Calculated properties

formula; space group; case; functional; remark; result; measured
MnP-type iridium monosilicide; Pnma; (0 0 1) surface plane, 12.5 Å film; DFT (PBEsol); -; work function 4.9 eV; IrSi (Pnma): work function = 5.08 eV (photoemission in UHV)
K4HgAs2; R-3m; -; AM05; -; volume 38 Å³ per atom; volume = 37.93 Å³/atom (diffraction)
monoclinic lithium sulfate; -; (0 0 1) surface plane, 7.9 Å film; r2SCAN meta-GGA; -; electron affinity 0.7 eV; -
ordered NiGe₀.₅Si₀.₅; P2₁; (0 0 1) surface plane, 4.6 Å film; DFT (PBEsol); -; "mean distance to the nearest neighbour 2.329 Å; distance between the film's outermost nuclei 3.213 Å; shortest distance between two atoms 2.269 Å"; -
trigonal lithium niobate; -; (11-20) surface plane, 5.1 Å film; optB86b-vdW; -; electron affinity 3.2 eV; LiNbO3 (R3c): electron affinity = 1.5 eV
FeCo₂NiB₂; Fmm2; (1 1 0) surface plane, 3.6 Å film; DFT (PBEsol); -; surface energy 2.8 J/m²; -
LuGaO3; R3c; -; DFT (PBEsol); -; volume 11 Å³ per atom; -
CdMn₃Te₄; P-3m1; (10-10) surface plane, 7.3 Å film; RPBE; "not the ground state; doubtful: it includes the strain energy of another functional's geometry"; surface energy 0.3 J/m²; -